Within HISS+SOC, Zn3MgSe4 in P-43m, no. 215 is found to have a calculated smallest direct gap of 2.937 eV, a hole mass (harmonic mean over directions) of 0.337 m_e, a shear modulus (Hill average) of 27.00 GPa, a Young's modulus (Hill average) of 70.87 GPa, an elastic constant C11 of 85.48 GPa and an elastic constant C12 of 51.61 GPa. Within HISS, Cu2InGaO4 in P-6m2 is found to have a calculated smallest direct gap of 3.887 eV. AlTe in R3m was studied in r2SCANh, where its calculated smallest direct gap equals 2.683 eV. Al2PSb in R3m, no. 160 (under an applied pressure of 4 GPa) was studied in revM06, where its calculated smallest direct gap equals 2.504 eV. Within HSE06, YKSe2 in R3m, no. 160 is found to have a calculated smallest direct gap of 3.777 eV. Within HSE06, Sr2InSbO6 in C2/m is found to have a calculated smallest direct gap of 3.614 eV. As measured, Sr2InSbO6 (P21/c) has a band gap of 4.2 eV (powder, diffuse reflectance). cubic TaKO3 was studied in GW (G₀W₀@PBE), where its calculated smallest direct gap equals 4.120 eV. Experiment gives TaKO3 (Pm-3m) a smallest direct gap of 4.15 eV (295 K, spectroscopic ellipsometry). Within GLLB-SC, Li2SrSiTe4 in I-42m, no. 121 is found to have a calculated smallest direct gap of 1.524 eV. Pd2ZrO6 in P-31m, no. 162 (+0.5% uniaxial strain parallel to [1-100]) was studied in ωB97X, where its calculated smallest direct gap equals 7.758 eV. Within TASK, NbAlMg4O8 in F-43m, no. 216 is found to have a calculated smallest direct gap of 4.520 eV. ZnHgPb2S4 in P3m1, no. 156 (fixed Cd2HgZnS4 cell) was studied in GLLB-SC, where its calculated smallest direct gap equals 1.228 eV. Within r2SCAN+D3(BJ), TaLuSe4 in P2/c, no. 13 is found to have a calculated smallest direct gap of 0.850 eV. Zn4MgS3Te2 in Imm2, no. 44 was studied in HSE06, where its calculated smallest direct gap equals 2.107 eV. Within GW (G₀W₀@PBE), RbBaSrO6Br in R3m (on the lattice of RbBaSrO6I) is found to have a calculated smallest direct gap of 2.988 eV. WSTe in R3m, no. 160 (+2% isotropic strain within the (0001) plane) was studied in HSE06+D3(BJ), where its calculated smallest direct gap equals 1.756 eV. Al5P2AsSb2 in R3m, no. 160 was studied in r2SCANh, where its calculated smallest direct gap equals 1.420 eV.